| compound | space group | system | theory | remark | calculated bandgap [eV] | experimental value |
|---|---|---|---|---|---|---|
| ScInO3 | R3m | - | HSE06 | - | 3.84 | - |
| CuSe | P4/nmm | +2.4% (001) biaxial strain | LDA | - | 0.00 | - |
| Ba2RuNbO6 | P4/mmm | +3% biaxial strain in the (001) plane | PBE | - | 0.00 | - |
| GaAl3PSbAs2 | Amm2 | +1.2% biaxial strain in the (001) plane | PBE | - | 0.67 | - |
| ordered Ge0.5Si2.5N4 | Pm | -0.75% (001) biaxial strain | HSE06@PBE | - | 5.53 | - |
| Zr3SiO8 | Amm2 | - | SCAN | - | 3.98 | - |
| orthorhombic ZrSrO3 | Pnma | under uniaxial strain of -1% in the [010] direction | LDA | - | 3.68 | - |
| hexagonal La2O3 | - | under uniaxial strain of +2% in the [0001] direction | HSE06@PBE | doubtful | 5.85 | unstrained La2O3 (P-3m1): band gap 5.4 eV |
| NbScBa2O6 | P4/mmm | - | HSEsol | - | 1.62 | - |
| NbScSi2 | Pmn21 | +2.4% (010) biaxial strain | B3LYP | - | 0.00 | - |
| ordered Hf0.5Ti0.5O2 | Pmmn | - | LDA | - | 2.20 | Hf0.5Ti0.5O2 (orthorhombic, Pbcn): optical gap 3.42 eV (film, as deposited, indirect allowed transition, XPS Hf:Ti 0.48:0.52, optical absorption) |
| WSeTe | Amm2 | - | rev-vdW-DF2 | - | 0.65 | - |
| CuPt | P63/mmc | - | r²SCAN | - | 0.00 | - |
| ordered AlP0.5As0.5 | P-4m2 | keeping the Ga2PAs lattice | HSE06@PBE | - | 1.88 | - |
| CaSe2 | I4/mmm | under uniaxial strain of +1% in the [001] direction | HSE06@PBE | - | 0.89 | - |
| Ba2SrF6 | P-3m1 | - | HSE06@PBE | - | 8.87 | - |
| BaBiO2Br | I4mm | +2% uniaxial strain along [110] | PBE | - | 1.79 | - |
| TaBiCa2O6 | I4/m | - | r²SCAN | - | 2.75 | - |
| Sr2LaRuO6 | R-3 | - | LDA (VWN) | doubtful: the gap is so narrow that the bands may be crossed or inverted | 0.11 | - |
| ordered Hf0.5Zr0.5Se2 | - | two-dimensional (2D) nanosheet, +3% in-plane biaxial strain | HSE06@PBE | - | 1.70 | - |
| ordered Li3P0.5As0.5 | P-6m2 | (10-10) in-plane biaxial strain of +4.5%, no out-of-plane cell relaxation | PBE | - | 0.66 | - |
| CaBaOS | Cmcm | - | PBEsol | - | 2.04 | - |
| SnS2 | - | two-dimensional (2D) nanosheet | revPBE+D3(BJ) | - | 1.58 | - |
| ordered Ge1.5Sn1.5N4 | Pm | - | PBEsol | - | 0.70 | - |
| SeBr | Aea2 | - | r²SCAN | - | 0.99 | - |
| ScInSTe2 | - | two-dimensional (2D) nanosheet, +2% in-plane biaxial strain | HSE06 | - | 1.02 | - |
| GaAl2N3 | Cm | +3% uniaxial strain along [100] | HSE06@PBE | - | 4.23 | GaAl2N3 (alloy, P63mc): band gap 4.87 eV (film, optical transmittance and reflectance) |
| ordered Sn0.75Si0.25O2 | Pmmm | (010) in-plane biaxial strain of +2%, no out-of-plane cell relaxation | PBE | - | 0.40 | - |
| clausthalite (PbSe) | - | -0.8% (110) biaxial strain | LDA | - | 0.00 | unstrained PbSe (rocksalt, Fm-3m): band gap 0.26 eV (direct) |
| Sn6Co6Mg | P6/mmm | - | r²SCAN | - | 0.00 | - |
| GaIn5As6 | Cm | - | PBEsol | - | 0.00 | - |
| 6H-ZnS | - | under uniaxial strain of -3% in the [0001] direction | LDA | - | 2.13 | unstrained ZnS (6H, P63mc): band gap 3.84 eV |